rev-vdW-DF2 gives shandite Ni₃Sn₂S₂ (P = 20 GPa) a V/N of 14.3 Å^3/atom. Experimentally, Ni3Sn2S2 (R-3m) at ambient pressure has a volume of 16.19 Å³/atom (diffraction).
DFT (r2SCAN) gives CaF₂ (P4₂/mnm) (remark: doubtful: it includes the strain energy of another functional's geometry) an E_f of -4.17 eV atom⁻¹. Experiment gives CaF2 (fluorite, Fm-3m) a formation enthalpy of -1214 kJ/mol (298 K).
MACE-MPA-0 (machine-learned potential) predicts that In₄Sb₃P (P4̄3m) (remark: without LO-TO splitting) has a maximum zone-center phonon frequency (no LO-TO splitting) of 271 cm-1.
DFT (PBE) predicts that SnSiC₂ (P3m1) has an E_f of 0.42 eV atom⁻¹.
DFT (PBE) gives SrPbF₄ (R3̄m) (+1% biaxial strain parallel to (0001)) an elastic strain energy of 0.702 meV per atom and an average in-plane normal stress (+ tensile, − compressive) of 0.932 GPa.
DFT (PBE) predicts that K₂CuAs (Cmcm) (-2.25% biaxial strain parallel to (001)) has a directionally averaged hole effective mass (harmonic mean) of 1.590 m_0, an elastic strain energy of 3.998 meV per atom and an average in-plane normal stress (+ tensile, − compressive) of -0.966 GPa.
DFT (r2SCAN) gives Ga7SbAs8 (Pm) a mean distance d_avg of the 4 nearest atoms from the Sb site of 2.781 Å.
PET-MAD-S 1.6 (machine-learned potential) predicts that Sc₄InN₅ (R3̄m) (uniaxial [112̄0] strain of +0.75%) has a V/N of 11.6 Å^3/atom.
DFT (LDA) gives GaN (P6₃/mmc) (NiAs-type before relaxation) a V/N of 9.5 Å^3/atom. Experiment gives GaN (P63mc) a volume of 11.52 Å³/atom (diffraction).
DFT (PBEsol) predicts that LuZrPt4 (F-43m) has an E_f of -0.96 eV atom⁻¹.
hybrid DFT (HSE06) predicts that CdZnSSe (R3m) has a computed E_g (direct) of 1.716 eV. In the lab, Cd0.5Zn0.5S0.5Se0.5 (wurtzite, P63mc) shows a band gap of 2.45 eV (film, 300 K, optical transmission).
DFT (PBE) gives BaHgPbSe3 (P-6) an electron effective mass m* of 0.68 m_0.